First-principles data

## Dy3Co2Ge4 (C2/m)
r²SCAN results
E_f: -0.74 eV/atom

## cubic germanium monotelluride (Fm-3m, no. 225)
rev-vdW-DF2 results
E_f: -0.09 eV/atom
measured: GeTe (R3m): formation enthalpy -33.5 kJ/mol, or -0.174 eV/atom

## CaGa2Si2O8 (P-1, no. 2)
r2SCAN+rVV10 results
E_f: -2.79 eV/atom

## Li2Zn3F8 (P4332, no. 212)
r²SCAN results
E_f: -2.75 eV/atom

## Zr2TiO6 (P42/mnm, no. 136)
r²SCAN results
E_f: -3.54 eV/atom

## Li2Pt3Ge (R-3m)
r²SCAN results
E_f: -0.62 eV/atom

## PrPd2O4 (I41/a, no. 88)
PBEsol results
E_f: -1.60 eV/atom

## ZnInGeAs3 (Cm, no. 8)
r²SCAN results
E_f: -0.26 eV/atom

## Li3N (P63/mmc)
HSE06+D3 results
E_f: -0.59 eV/atom
measured: Li3N (P6/mmm): formation enthalpy -165 kJ/mol (298 K, Kubaschewski thermochemical tables)

## TaTe2 (tantalum ditelluride) (P63/mmc, no. 194)
LDA results
E_f: -0.33 eV/atom

## MgHfIr2 (Fm-3m)
r²SCAN results
E_f: -0.93 eV/atom

## Rh2Sn3S3 (R-3)
r2SCAN+rVV10 results
E_f: -0.66 eV/atom

## B2 barium sulphide
PBE0 results
E_f: -2.14 eV/atom
measured: BaS (Fm-3m): formation enthalpy -460 kJ/mol (298 K)

## K2AuGa (R3m, no. 160)
rev-vdW-DF2 results
E_f: -0.23 eV/atom

## Ti4Re3Al (Pmmm)
r²SCAN results
E_f: -0.49 eV/atom

## BeZnGe2Sb4 (I-42m, no. 121)
HSE06 results
E_f: -0.03 eV/atom

## Mn3Co4Ge (Im-3m, no. 229)
r²SCAN results
E_f: -0.18 eV/atom

## KNb5Te8 (C2/m, no. 12)
r2SCAN+rVV10 results
E_f: -0.61 eV/atom

## Ca2NdTaO6 (P21, no. 4)
HSE06 results
E_f: -3.25 eV/atom

## PrSbTe (P4/nmm)
r2SCAN+rVV10 results
E_f: -1.41 eV/atom

## InGaAsP (R3m, no. 160)
r2SCAN+rVV10 results
E_f: -0.34 eV/atom

## HfZr4C4 (C2/m, no. 12)
r²SCAN results
E_f: -0.97 eV/atom

## Sc2InO (Cmcm, no. 63)
r²SCAN results
E_f: -1.89 eV/atom

## BeSiAsP (Cc, no. 9)
HSE06 results
E_f: -0.37 eV/atom

## Mn5Ir (Cmmm, no. 65)
r²SCAN results
E_f: -0.23 eV/atom

## KZn4P3 (R-3m)
r2SCAN+rVV10 results
E_f: -0.40 eV/atom

## Ca2Ti3O8 (C2/m, no. 12)
r2SCAN+U+rVV10 results
E_f: -3.42 eV/atom

## Ca4Cu3Ga (Pmm2, no. 25)
PBEsol results
E_f: -0.18 eV/atom

## CaTaO2N (Pmc21)
r²SCAN results
E_f: -2.67 eV/atom

## ScHf (Pmma, no. 51)
r²SCAN results
E_f: 0.04 eV/atom

## Sr6YAl(BO3)6 (R-3, no. 148)
r2SCANh results
E_f: -3.17 eV/atom

## Ge2S3 (C2/m)
r2SCAN+rVV10 results
E_f: -0.30 eV/atom